Computed values

Formula, Space group, System, measured, Functional, Result
BaSr4Zn, "P4/mmm, No. 123", "point defect In_Zn, substituted fraction x = 1/4", -, r2SCAN, lattice parameter a 4.087 Å; c 17.52 Å; average nearest-neighbor distance at the 8-coordinate dopant site 3.467 Å; lattice volume change on a per-atom basis 1.446 %
Zr6RuIn, "R-3, No. 148", -, -, r2SCAN, lattice parameter a 8.210 Å; c 8.887 Å; ρ_calc 7.328 g cm⁻³; average nearest-neighbor distance ⟨d_NN⟩ 2.766 Å; shortest interatomic contact 2.710 Å
BaAu4In6, "P-6m2, No. 187", "point defect Ag_In (11-fold site), substituted fraction x = 1/18", -, r2SCAN, lattice parameter a 8.108 Å; c 4.507 Å; average nearest-neighbor distance at the 11-coordinate dopant site 3.082 Å; lattice volume change on a per-atom basis -0.790 %
Y5N, R-3m, "P substituting for N, 1 in 4", -, r2SCAN, lattice parameter a 3.607 Å; c 44.97 Å; average nearest-neighbor distance at the 6-coordinate dopant site 2.641 Å; lattice volume change on a per-atom basis 4.499 %
Tl2HgBr4, "C2/m, No. 12", -, -, HSE06, lattice parameter a 15.05 Å; unit-cell parameter b 4.642 Å; c 8.506 Å; ρ_calc 5.890 g cm⁻³; average nearest-neighbor distance ⟨d_NN⟩ 2.880 Å; β (conventional cell) 118.2 degrees
Ti5Ru4Cu, P4/m, -, -, r2SCAN, lattice parameter a 6.839 Å; c 3.075 Å; ρ_calc 8.163 g cm⁻³; average nearest-neighbor distance ⟨d_NN⟩ 2.650 Å; shortest interatomic contact 2.649 Å
thallium tin trichloride (TlSnCl3), "R3c, No. 161", "point defect Bi_Sn, substituted fraction x = 1/6", -, PBEsol, lattice parameter a 7.575 Å; c 19.42 Å; average nearest-neighbor distance at the 3-coordinate dopant site 2.769 Å; lattice volume change on a per-atom basis 2.504 %
ordered Cd0.25Zn0.5Hg0.25Te, "I-4, No. 82", -, -, PBEsol, lattice parameter a 6.297 Å; c 12.49 Å; ρ_calc 6.399 g cm⁻³; average nearest-neighbor distance ⟨d_NN⟩ 2.677 Å; average bond length from Zn to its 4 closest atoms 2.633 Å
Ga6P5Sb, "Cm, No. 8", "point defect Pb_Ga (site 1 of 4), substituted fraction x = 1/18", -, r2SCAN, lattice parameter a 6.843 Å; unit-cell parameter b 11.83 Å; c 6.906 Å; average nearest-neighbor distance at the 4-coordinate dopant site 2.676 Å; lattice volume change on a per-atom basis 1.992 %
YAg7Al5, "C2, No. 5", "point defect Si_Al (next to 6 Ag and 4 Al), substituted fraction x = 1/10", -, r2SCAN, lattice parameter a 10.64 Å; unit-cell parameter b 9.145 Å; c 5.363 Å; average nearest-neighbor distance at the 10-coordinate dopant site 2.819 Å; lattice volume change on a per-atom basis -0.379 %
calcium orthostannate (Ca2SnO4), "Pbam, No. 55", "point defect B_Sn, substituted fraction x = 1/4", -, r2SCAN, lattice parameter a 5.809 Å; unit-cell parameter b 9.332 Å; c 3.326 Å; average nearest-neighbor distance at the 6-coordinate dopant site 2.107 Å; lattice volume change on a per-atom basis -1.283 %
VPt3, "P63/mmc, No. 194", "point defect Au_Pt, substituted fraction x = 1/18", -, r2SCAN, lattice parameter a 5.516 Å; c 4.505 Å; average nearest-neighbor distance at the 12-coordinate dopant site 2.786 Å; lattice volume change on a per-atom basis 0.726 %
ordered Sn0.25Si0.25Ge0.5, "Pmm2, No. 25", "point defect Pb_Sn (site 3 of 3), with 25% lead", -, r2SCAN, lattice parameter a 4.132 Å; unit-cell parameter b 8.288 Å; c 11.76 Å; average nearest-neighbor distance at the 4-coordinate dopant site 2.672 Å; lattice volume change on a per-atom basis 1.267 %
YGeS, P4/nmm, -, -, r2SCAN, lattice parameter a 3.771 Å; c 8.830 Å; ρ_calc 5.121 g cm⁻³; average nearest-neighbor distance ⟨d_NN⟩ 2.729 Å; shortest interatomic contact 2.666 Å
ordered InTe0.25Se0.5S0.25, "Pm, No. 6", "point defect Ge_In (site 4 of 8), substituted fraction x = 1/16", -, r2SCAN+D3(BJ), lattice parameter a 7.033 Å; unit-cell parameter b 4.068 Å; c 17.03 Å; average nearest-neighbor distance at the 4-coordinate dopant site 2.593 Å; lattice volume change on a per-atom basis -0.202 %
W3ReSe8, "Imm2, No. 44", -, -, r2SCAN+rVV10, lattice parameter a 3.281 Å; unit-cell parameter b 26.32 Å; c 5.724 Å
Ti5Te4, "I4/m, No. 87", "point defect Mn_Ti (12-fold site), with 10% manganese", -, PBEsol, lattice parameter a 10.00 Å; c 3.680 Å; average nearest-neighbor distance at the 12-coordinate dopant site 2.866 Å; lattice volume change on a per-atom basis -0.965 %
La2AsSe, "C2/c, No. 15", -, -, r2SCAN, lattice parameter a 8.702 Å; unit-cell parameter b 17.40 Å; c 7.534 Å; ρ_calc 6.151 g cm⁻³; average nearest-neighbor distance ⟨d_NN⟩ 3.046 Å; β (conventional cell) 125.2 degrees
Mg2Pb5S5Se2, Cm, "Cl substituting for S (site 5 of 5), 1 in 15", -, r2SCAN, lattice parameter a 7.003 Å; unit-cell parameter b 4.095 Å; c 24.50 Å; average nearest-neighbor distance at the 6-coordinate dopant site 3.037 Å; lattice volume change on a per-atom basis 0.674 %
Ca2AgBiSe4, P2/m, -, -, r2SCAN, lattice parameter a 7.187 Å; unit-cell parameter b 4.204 Å; c 7.266 Å
ZnCrPO5, "P-1, No. 2", "point defect Au_Zn, substituted fraction x = 1/4", -, HSE06, lattice parameter a 5.284 Å; unit-cell parameter b 5.387 Å; c 7.136 Å; average nearest-neighbor distance at the 3-coordinate dopant site 2.192 Å; lattice volume change on a per-atom basis -0.818 %
Ga5AlAsSb5, "P3m1, No. 156", "point defect Cd_Ga (site 2 of 5), substituted fraction x = 1/15", -, r2SCAN, lattice parameter a 4.284 Å; c 21.28 Å; average nearest-neighbor distance at the 4-coordinate dopant site 2.752 Å; lattice volume change on a per-atom basis 0.754 %
In6AlPSb6, P1, "Hg substituting for In (site 3 of 3), 1 in 12", -, PBEsol, lattice parameter a 6.346 Å; unit-cell parameter b 7.783 Å; c 10.06 Å; average nearest-neighbor distance at the 4-coordinate dopant site 2.767 Å; lattice volume change on a per-atom basis -0.806 %
permingeatite (Cu3SbSe4), -, -, "a = 5.649, c = 11.243 Å (tetragonal permingeatite, ceramic, XRD)", r2SCAN, lattice parameter a 5.665 Å; c 11.29 Å
ordered PbS0.75Se0.25, "Fmm2, No. 42", "point defect Sb_Pb (next to 5 S and 1 Se), substituted fraction x = 1/16", -, PBEsol, lattice parameter a 8.366 Å; unit-cell parameter b 11.89 Å; c 8.465 Å; average nearest-neighbor distance at the 6-coordinate dopant site 2.849 Å; lattice volume change on a per-atom basis -0.386 %
zirconium germanate (ZrGeO4), "I41/a, No. 88", "point defect Li_Ge, substituted fraction x = 1/10", -, r2SCAN, lattice parameter a 4.893 Å; c 10.56 Å; average nearest-neighbor distance at the 4-coordinate dopant site 1.893 Å; lattice volume change on a per-atom basis 0.525 %
Na5CuO2S, "P4/mmm, No. 123", "point defect Mn_Cu, substituted fraction x = 1/4", -, r2SCAN, lattice parameter a 4.519 Å; c 8.148 Å; average nearest-neighbor distance at the 2-coordinate dopant site 1.828 Å; lattice volume change on a per-atom basis 0.834 %
L12 VRh3, -, "point defect Ti_V, with 12.5% titanium", -, r2SCAN, lattice parameter a 3.780 Å; average nearest-neighbor distance at the 12-coordinate dopant site 2.698 Å; lattice volume change on a per-atom basis 0.455 %
Sc2FeSi2, "C2/m, No. 12", "point defect Pb_Si (3-fold site), substituted fraction x = 1/12", -, r2SCAN, lattice parameter a 9.946 Å; unit-cell parameter b 4.022 Å; c 9.442 Å; average nearest-neighbor distance at the 3-coordinate dopant site 2.542 Å; lattice volume change on a per-atom basis 3.140 %
CsRbSnI6, "F-43m, No. 216", -, -, r2SCAN, lattice parameter a 11.78 Å
Sr2LaFe3O9, "P-3m1, No. 164", "point defect Mn_Fe (site 1 of 2), substituted fraction x = 1/9", -, r2SCAN, lattice parameter a 5.445 Å; c 6.662 Å; average nearest-neighbor distance at the 6-coordinate dopant site 1.907 Å; lattice volume change on a per-atom basis 0.043 %
Nb4V2Mo3, "P-3m1, No. 164", -, -, r2SCAN, lattice parameter a 4.526 Å; c 8.168 Å; ρ_calc 8.726 g cm⁻³; average nearest-neighbor distance ⟨d_NN⟩ 2.677 Å; shortest interatomic contact 2.624 Å